Computed values

When MgZnO2 (P3m1) is calculated with r²SCAN, the volume is 12 Å3/atom.
When chalcopyrite CuInTe2 is calculated with phonons at Γ and the response to a field (r2SCAN+rVV10), the static dielectric constant ε_s (AMSET input) is 14.0 and the effective polar-optical-phonon (POP) energy is 20 meV.
When ordered ZnTe0.5Se0.5 (R3m, No. 160) is calculated with r2SCAN+rVV10, the formation energy is -0.7 eV atom⁻¹.
We ran r²SCAN on a (010) slab of Au2 H1 Pd3 (Imm2, No. 44) and found that its surface energy γ is 1.3 J m-2.
We ran r²SCAN on As4 Cu4 La3 O2 (I4/mmm, No. 139) and found that its formation energy is -1.5 eV atom⁻¹.
When La3 N6 Ti2 (I4/mmm, No. 139) is calculated with r²SCAN, the formation energy is -1.6 eV atom⁻¹.
We ran r²SCAN on Ge1 O5 Sc2 (C2/c, No. 15) and found that its shear modulus is 67 GPa and its Young modulus is 176 GPa.
When Ge1 Sc1 Zn1 (P6_3/mmc, No. 194) is calculated with r²SCAN, the intraband plasma energy at the r2SCAN level is 2.48 eV, the r2SCAN square-wire resistivity ρ (w = 8 nm, T = 300 K) is 57.4 micro-ohm cm, the r2SCAN electron-phonon resistivity at 77 K in the Ziman approximation is 4.63 micro-ohm cm, the electron transport lifetime τ_tr at 300 K (Drude model, r2SCAN) is 25.0 fs, the temperature coefficient of the phonon-limited resistivity at 300 K is 0.367 % per K and the resistivity anisotropy ρ_max/ρ_min (r2SCAN) is 2.27.
We ran r²SCAN on a (30-2) slab of Sc2 Si4 V3 (P2_1/c, No. 14) and found that its surface energy γ is 2.2 J m-2.
We ran HSE06 on Ba2 Ga1 Pr1 Se5 (Cmc2_1, No. 36) and found that its heavier-carrier mean m* from HSE06 is 0.692 m_e.
When Cd2 O5 Si1 (Imm2, No. 44) is calculated with r²SCAN, the phonon thermal conductivity κ_ph in the direction where it is highest, from the Boltzmann equation with r2SCAN at 300 K is 1.46 W/(m·K).
When Bi3 In3 Y10 (P-62m, No. 189) is calculated with r2SCAN+rVV10, the bulk modulus B is 63 GPa.
When Se1 Te1 Ti1 (C2/m, No. 12) is calculated with r2SCAN+D4, the ρ_calc is 5.59 g/cc, the energy relative to competing phases is -3 meV/atom and the D(E_F) is 0.26 per eV per atom. In the lab, Se1 Te1 Ti1 (CdI2 type, P-3m1) shows a density of 5.79 g/cm³ (X-ray diffraction).
We ran r²SCAN on CsGaS2-mC16 (remark: without LO-TO splitting) and found that its ω_max(Γ) is 390 cm-1.
We ran r²SCAN on Ag1 Gd1 Sn1 (P6_3mc, No. 186) and found that its max. atomic moment is 7.15 Bohr magnetons, its magnetic polarization J is 0.00 T, its absolute DOS spin polarization at E_F is 0.00 % and its energy gain of the FM state over the most stable alternative spin configuration is -15 meV per magnetic atom. In experiments on it, the ordered moment is 7.2 μB (polycrystal, for Gd, 4 K, neutron powder diffraction).
When a (110) slab of Al1 As2 Na3 (Ibam, No. 72) is calculated with r²SCAN, the surface energy γ is 0.5 J m-2.
We ran r²SCAN on LaSb3O9 (Cmcm) and found that its κ_ph,a (300 K, r2SCAN BTE) is 8.89 W/(m·K), its component of the lattice thermal conductivity tensor along b at 300 K (DFT-r2SCAN, BTE) is 6.85 W/(m·K), its lattice thermal conductivity along [001] at 300 K obtained by solving the BTE with r2SCAN force constants is 5.21 W/(m·K), its Λ at κ_cum/κ_L = 0.5 (r2SCAN phonon BTE, 300 K) is 35.9 nm, its lattice contribution to the thermal conductivity at 300 K (directional average, single isotope per element, r2SCAN + BTE) is 7.00 W/(m·K) and its four-phonon scattering fraction for heat-carrying modes at 300 K from the Boltzmann transport equation with r2SCAN is 7.0 %.
We ran HSE06 on Al1 Ga1 O3 (Pna2_1, No. 33) and found that its calculated direct gap E_g^dir is 5.45 eV. Experiment gives Al1 Ga1 O3 (alloy, R-3c) a band gap of 6.45 eV (film, XPS energy-loss onset).
We ran r2SCAN's bands with HSE06's correction to the gap (with spin-orbit coupling) on Cu1 Na1 O1 (I4/mmm, No. 139) (temperature: 300, carriers: holes, doping: 19) and found that its calculated electronic band gap E_g with SOC included is 2.64 eV.
We ran HSE06 on Ag2 K1 Sr1 Te4 (I4mm, No. 107) and found that its ρ_calc is 5.80 g/cc and its energy relative to competing phases is 8 meV/atom.
When Lu1 Pt5 (Cmmm, No. 65) is calculated with r2SCAN with the coupling to phonons, the electronic specific heat coefficient γ calculated with r2SCAN is 22.84 mJ/(mol K²).
When Fe7 Ga1 (P4/mmm, No. 123) is calculated with r2SCAN+rVV10, the middle principal plasma frequency normalised by the highest is 0.89, the flat-surface absorptance averaged over the solar spectrum is 38 %, the daylight transmittance at a film thickness of 10 nm is 26 %, the LSPR quality factor −ε′/ε″ (λ = 633 nm) is 0.18, the reflectance at 633 nm is 55 % and the reflectance contrast between polarisations at 633 nm is 5 points.
We ran Boltzmann equation in the hybrid HSE06 on Cd1 Cu2 Ge1 S3 Se1 (Cm, No. 8) (temperature: 300) and found that its average lattice thermal conductivity at 300 K from the Boltzmann transport equation (HSE06) is 4.41 W/(m·K), its HSE06-BTE phonon thermal conductivity at 300 K, minimised over all directions is 3.70 W/(m·K), its ratio of κ_L along the most conductive direction to that along the least conductive at 300 K (Boltzmann transport, HSE06) is 1.33, its avg. phonon linewidth/frequency (300 K, BTE, HSE06) is 3.23 % and its relative weight of the Wigner coherence term in κ_lat at 300 K (BTE with the HSE06 hybrid functional) is 2.63 %.
When Ga1 Mg2 Pt2 (Immm, No. 71) is calculated with r²SCAN, the net magnetic moment μ is 0.0 μ_B/atom.